r2SCAN+D3(BJ) run on trigonal Sn2Ta2SSe7 (P3m1), +0.8% biaxial strain in the (0001) plane finished: calculated band gap = 0.0 eV
DD-r2SCANH run on monoclinic calcium gallium oxide (CaGa4O7) (C2/c), +1% uniaxial strain along [010] finished: calculated band gap = 5.9 eV
HSE06 run on tetragonal copper mercury titanium sulfide (Cu2HgTiS4) (I-42m) finished: calculated band gap = 1.3 eV
HSE06+D3(BJ) run on trigonal Ga7AlTe2Se6 (P3m1), +2% uniaxial strain along [1-100], other dimensions held finished: calculated band gap = 1.4 eV
PBEsol run on hexagonal nickel molybdenum oxide (Ni2Mo3O8) (P63mc), +1% uniaxial strain along [0001] (remark: doubtful: a label or description may not fit the structure that was computed) finished: calculated band gap = 0.0 eV; vs experiment: unstrained Ni2Mo3O8 (polar hexagonal A2Mo3O8 (kamiokite type), P63mc): band gap = 1.7 eV (single crystal, optical transmittance)
PBEsol+DMFT run on tetragonal WV2CN2 (I4/mmm) finished: calculated band gap = 0.0 eV
GW (G₀W₀@LDA) run on RbLiSe (P4/nmm), +2.4% uniaxial strain along [100] finished: calculated band gap = 3.7 eV
OFR2 run on tetragonal Sc4Bi2SeS (I-4m2) finished: calculated band gap = 0.0 eV